Q: What does MACE-MPA-0 (machine-learned potential) give for FeMnPd2 (space group No. 47) (remark: not the ground state)?
A: The lowest zone-centre optic mode frequency (negative when imaginary) is 107.8 cm^-1.

Task: estimate the r²SCAN result for HgS2Sn4Te3 (space group No. 107) (at 1 GPa).
Answer: mean density of states in a window of roughly ±0.2 eV centred on E_F 0.263 states/eV per atom

Q: What does PBE+U give for B2O12Rb3V3 (space group No. 157)?
A: The mean atomic volume is 16 A^3/atom.

Q: What does LDA give for Cd2GeSiO6 (space group R3) (remark: doubtful: it includes the strain energy of another functional's geometry)?
A: The heat of formation is -2.0 eV per atom.

Q: What does PBE give for Zn (space group No. 69) (remark: doubtful)?
A: The average electron speed at the Fermi level is 15.38 10⁵ m/s.

Task: estimate the LDA result for GeNa2S3 (space group No. 36) (on the lattice of Ag2GeS3).
Answer: computed E_g 2.0 eV

Q: What does PBE give for a sheet of SnSe (-1% biaxial strain in its plane)?
A: The computed lowest direct bandgap is 0.938 eV.

Task: estimate the PBE result for BScN2 (space group P-4m2).
Answer: mean atomic volume 10 A^3/atom

Q: What does GW (G0W0@PBE) give for ordered In0.5Al0.5N (space group No. 156)?
A: The computed lowest direct bandgap is 1.698 eV.
In the lab, In0.5Al0.5N (alloy, wurtzite, P63mc) shows an optical gap of 2.56 eV (film, sputtered on sapphire, degenerate n-type 10^20-10^21 cm-3, Burstein-Moss shifted).

Q: What does PBEsol give for ordered ZrSi0.75Ge0.25 (space group No. 10)?
A: The mean density of states in a window of roughly ±0.2 eV centred on E_F is 0.404 states/eV per atom.

Q: What does WC give for rocksalt LaN (space group No. 225)?
A: The mean atomic volume is 18 A^3/atom.
Measurements on it find a volume of 18.50 Å³/atom (diffraction).

Q: What does PET-OMAD-S (machine-learned potential) give for Ge2Si2TiV (space group No. 22)?
A: The mean atomic volume is 14 A^3/atom.

Q: What does GW (G0W0@PBEsol) give for cuprite (Cu2O)?
A: The computed lowest direct bandgap is 1.333 eV.
In experiments on it, the band gap is 2.1 eV (298 K).

Q: What does MACE-MPA-0 (machine-learned potential) give for Ge2Ga2Te5 (space group P-3m1) (remark: doubtful: it includes the strain energy of another functional's geometry)?
A: The heat of formation is -0.2 eV per atom.

Task: estimate the GFN1-xTB (tight binding) result for As3Ga7P4 (space group No. 8).
Answer: mean atomic volume 23 A^3/atom

Task: estimate the PBEsol result for O9Pb3Ti2Zr (space group No. 123).
Answer: heat of formation -2.4 eV per atom

Task: estimate the r²SCAN result for AsFO4V (space group No. 15).
Answer: highest spin moment of any atom 1.020 μ_B

Task: estimate the PET-MAD-S 1.6 (machine-learned potential) result for CsCl-type BrCs (at 3 GPa).
Answer: mean atomic volume 35 A^3/atom

Task: estimate the PBEsol result for CuI3Li2 (space group No. 164).
Answer: hole effective mass (harmonic mean over directions) 0.886 m_0, G_H 13.97 GPa, Young's modulus (Voigt–Reuss–Hill average) 36.35 GPa, elastic constant C11 50.02 GPa and elastic constant C12 25.06 GPa

Q: What does PET-OMat-S (machine-learned potential) give for ordered K0.5Na0.5H2N (space group No. 6)?
A: The lowest zone-centre optic mode frequency (negative when imaginary) is -231.6 cm^-1.

Task: estimate the PBEsol result for TiTa2NbCo8 (space group R3m) (-1.6% uniaxial strain along [0001]).
Answer: mean density of states in a window of roughly ±0.4 eV centred on E_F 1.401 states/eV per atom, spin polarization near E_F -5.09 %, highest spin moment of any atom 0.245 μ_B, strain energy per atom 3.915 meV per atom and uniaxial stress (+ tensile, − compressive) -6.437 GPa

Q: What does PBE+D3(BJ) give for β-GaSe (-1.5% biaxial strain in the (0001) plane)?
A: The mean atomic volume is 24 A^3/atom.
When unstrained GaSe (P63/mmc) is measured, the volume is 24.13 Å³/atom (diffraction).

Task: estimate the PBE result for AlGa5N6 (space group No. 8) (-1.2% biaxial strain in the (001) plane).
Answer: CBM effective mass 0.19 m_0

Q: What does PBEsol give for N2OSiTi (space group No. 9)?
A: The computed lowest direct bandgap is 2.515 eV.